Measurements on unstrained Ru2SrO6 (layered hexagonal, Ru honeycomb, P-31m) find a highest zone-centre phonon of 632.5 cm⁻¹ (powder, 300 K, polarized Raman). Calculations on Ru₂SrO₆ (P3̄1m) ((0001) in-plane biaxial strain of -1.5%) with PBEsol (remark: without LO-TO splitting) yield a highest zone-center phonon frequency of 644 cm⁻¹.
With r2SCAN, we obtain for WMn₂ (I4/mmm) a density of states within about 0.4 eV of the Fermi level of 0.787 states/eV per atom, a spin polarisation near the Fermi level of -40.43 %, a highest zone-centre vibration of the computed cell of 288.1 cm⁻¹ and a largest spin moment on one atom of 3.075 μB.
With SCAN, we obtain for Al₄CuSi (R3̄m) (with the lattice vectors of PtAl₄Si) a density of states within about 0.2 eV of the Fermi level of 0.305 states/eV per atom.
Calculations on MgSiPSb (I2₁2₁2₁) with LDA+SOC yield a theoretical band gap of 0.54 eV.
With r2SCAN, we obtain for Al₄W₃Nb (Pm) (with the lattice vectors of Ti₃NbAl₄) a density of states within about 0.2 eV of the Fermi level of 0.498 states/eV per atom.
As measured, unstrained BaO (Fm-3m) has a highest zone-centre phonon of 146 cm⁻¹ (infrared TO mode). Calculations on rock-salt barium oxide (Fm3̄m) ((001) in-plane biaxial strain of +0.5%) with PET-OMat-S (machine-learned potential) (remark: without LO-TO splitting) yield a highest zone-center phonon frequency of 106 cm⁻¹.
With PBEsol, we obtain for AgLaO₃ (Ama2) a bulk modulus of 111 GPa.
Calculations on Sr3Ti2ZrO9 (P-3m1) with PBEsol yield a volume of 12.5 Å³ per atom.